Computed values

When interstitial S in ScZr3N4 [Pm-3m] is calculated with r²SCAN, the Δμ_tot of the cell upon incorporation of a single S atom is 0.00 μB.

We ran r²SCAN on Rh18Zn10SnB8 [P4/mbm] and found that its net magnetization is 0.00 μB per atom.

When Ag2HgI2 [R-3m] is calculated with G0W0 with spin-orbit coupling, the theoretical electronic band gap is 2.35 eV.

When AsBaCsS4 [No. 62] is calculated with r²SCAN, the K_0 is 20 GPa.

We ran r2SCAN+U on ClGdO3Ti [No. 12] and found that its K_0 is 98 GPa.

When LiNiO4V (121) [No. 74] is calculated with r²SCAN, the E_surf is 1.02 J m-2.

When C14 Mg2Sr (10-10) is calculated with r²SCAN, the work function is 2.77 eV.

We ran r²SCAN on CdHf3N [No. 221] and found that its K_0 is 159 GPa.

When Ni2Si [Pnma] is calculated with r²SCAN, the degree of current spin polarization (negative when minority-spin dominated) is 0.00 %, the minimum plasma frequency over all directions is 4.16 eV, the plasma frequency maximized over polarization directions is 4.50 eV, the ρ × λ is 11.6 10⁻¹⁶ Ω m², the ρλ figure of merit along the optimum axis is 10.5 10⁻¹⁶ Ω m² and the ρ_0λ along the worst transport axis is 12.9 10⁻¹⁶ Ω m².

We ran r²SCAN on AuGa5U [No. 123] and found that its net magnetization is 0.33 μB per atom.

When AlH3 (R-3c) is measured, the optical gap is 3.72 eV (powder, UV-vis diffuse reflectance absorption edge). When AlH3 (α, R-3c) is measured, the density is 1.477 g/cm³. We ran HSE on AlH3 [No. 58] and found that its theoretical E_g (direct) is 4.53 eV, its density is 1.31 g/cc and its E_hull (compound itself excluded from the hull) is 13 meV/atom.

We ran r²SCAN on the (01-12) surface of La2O [R-3m] and found that its E_surf is 0.60 J m-2.

When CuGeLa3S7 [No. 173] is calculated with HSE, the formation enthalpy is -1.76 eV per atom.

We ran r²SCAN on Cu3NbTe2Se2 [Cmm2] and found that its volume is 24.6 Å^3/atom.

We ran r2SCAN, against HSE06's band edges on nickel at an interstitial site in BiLaO3 [No. 161] and found that its defect donor level below the conduction band edge is 2.10 eV, its acceptor level position above E_v is 2.97 eV and its distance of the deepest charge transition level from the closer band edge is 2.10 eV.

When cobalt replacing copper in Cu2GeS2Te [No. 44] is calculated with the study of a defect (r2SCAN, against HSE06's band edges), the E_f(defect) at E_F = (E_V + E_C)/2 for the most favorable chemical potentials is 0.57 eV.